First-principles data

compound  space group  case  method  remark  volume per atom [Å^3/atom]  experimental value
CuAgLa2  Amm2  -  DFT-PBEsol  -  25.6  -
PtS  P42/mmc  -0.5% uniaxial strain along [100]  PBEsol0+SOC  -  18.1  unstrained PtS (P42/mmc): volume 18.36 Å³/atom (diffraction)
InAg2ScO4  P-3m1  -  DFT-PBEsol  -  14.1  -
InPd2Zn  Fm-3m  -  LAK  -  16.9  -
TiAs  P-6m2  -  DFT-r2SCAN  -  17.6  -
Sn2ZrS5Se  P3m1  -  DFT (LDA)  -  22.0  -
ordered Mg0.25Hg0.25Zn0.5Se  P3m1  -  DFT-r2SCAN  -  25.2  -
ordered Al0.5In0.5F2  C2/c  -  r2SCAN+rVV10  -  13.1  -
GaAg3  P-6m2  -  DFT (LDA)  -  15.9  -
CdI2-type HfS2  -  pressurized to 2 GPa  r2SCAN+rVV10  -  21.2  -
rock-salt MgSe  -  -  MACE-MPA-0+D3(BJ) (machine-learned potential)  -  19.9  -
SbN2F5  Immm  -  PBEsol+D3  doubtful: it relaxed to a cell whose proportions differ from the given one's by over 8%  15.0  -